Ac$_{2}$H$_{2}$ClFI$_{2}$ (#160), superlattice with 1/1 periodicity
functional: HSE03
theoretical band-gap energy: 3.5 eV

CdSnN2 (I-42d)
functional: HSE06
theoretical band-gap energy: 0.6 eV

YGaGe$_{2}$ (#123)
functional: HSE06
theoretical band-gap energy: 0.0 eV

PbAt$_{2}$, two-dimensional structure, bilayer, 180° twist, At above subsurface At
functional: rev-vdW-DF2
theoretical band-gap energy: 1.8 eV

ScAgCuGa (#216)
functional: HSE12
theoretical band-gap energy: 0.0 eV

PdAl$_{2}$ (#225)
functional: PBEsol
theoretical band-gap energy: 0.0 eV

MgAgP (#129)
functional: r2SCAN0
theoretical band-gap energy: 1.2 eV

Co$_{4}$Fe$_{2}$AlGa (#123), superlattice with 1/1 periodicity
functional: HSE06
theoretical band-gap energy: 0.0 eV

LiSmSe2 (R-3m)
functional: PBEsol
theoretical band-gap energy: 0.0 eV

ZrTiSe$_{4}$ (#12)
functional: HSE06+D3(BJ)
remark: doubtful: the gap is so narrow that the bands may be crossed or inverted
theoretical band-gap energy: 0.1 eV

TiMoS$_{2}$Se$_{2}$ (#156)
functional: r2SCAN+rVV10
theoretical band-gap energy: 0.0 eV

HgCu$_{2}$SbSe$_{4}$ (#121)
functional: HSE06
theoretical band-gap energy: 0.0 eV

niobium arsenide (#109)
functional: HSE12
theoretical band-gap energy: 0.0 eV
measured: band gap 0 eV (metallic, no gap)

cubic boron arsenide
functional: DD-PBE0
theoretical band-gap energy: 1.7 eV
measured: band gap 1.82 eV (zincblende)

Mo$_{6}$MgCd (#115), superlattice with 2/2 periodicity
functional: HSE06
theoretical band-gap energy: 0.0 eV

Ba$_{2}$CPNIBr (#8), superlattice with 1/1 periodicity
functional: HSE06
theoretical band-gap energy: 3.5 eV

NaPoSeS (P2/c), 2 + 2 superlattice
functional: HSE06
theoretical band-gap energy: 0.0 eV

Ba3STeSe (P2/c), 2 + 2 superlattice
functional: SOGGA11-X
theoretical band-gap energy: 4.0 eV

V4Mo2MnFe (Pmm2)
functional: r2SCAN
theoretical band-gap energy: 0.0 eV

TaNbB$_{4}$ (#191), superlattice with 1/1 periodicity
functional: BEEF-vdW
theoretical band-gap energy: 0.0 eV

MgCd2Al (Cmcm)
functional: PBEsol
theoretical band-gap energy: 0.0 eV

CdHgAs4 (F222)
functional: HSE06
remark: doubtful
theoretical band-gap energy: 0.3 eV

rock salt silver bromide
functional: GW (G0W0@PBE)
theoretical band-gap energy: 1.7 eV
measured: band gap 2.68 eV (indirect)

ZnSnGePAs (#1)
functional: HISS
theoretical band-gap energy: 0.6 eV

Ba$_{2}$Sr$_{2}$Hg$_{3}$Ga (#25), superlattice with 1/1 periodicity
functional: LDA
theoretical band-gap energy: 0.0 eV

2H-gallium phosphide
functional: PBEsol
theoretical band-gap energy: 1.3 eV
measured: GaP (P63mc): band gap 2.19 eV (nanostructure, film, 10 K, photoluminescence excitation)

Zn$_{3}$Co (#139)
functional: HSE06
theoretical band-gap energy: 0.0 eV

Ru$_{2}$CoNi$_{2}$Al$_{3}$ (#160)
functional: HISS
theoretical band-gap energy: 0.0 eV

CMo$_{2}$ (#164)
functional: HSE06
theoretical band-gap energy: 0.0 eV
measured: CMo2 (hexagonal, L'3 type, P63/mmc): band gap 0 eV (a metal, no gap)

InGaV2O8 (P2), 1 + 1 superlattice
functional: r2SCAN
theoretical band-gap energy: 1.9 eV

Mg$_{4}$Ag$_{6}$InHg (#10), superlattice with 1/1 periodicity
functional: PBEsol
theoretical band-gap energy: 0.0 eV

phi-AgIn$_{2}$ (#140)
functional: HSE12s
theoretical band-gap energy: 0.0 eV
measured: band gap 0 eV (C16, a metal, no gap)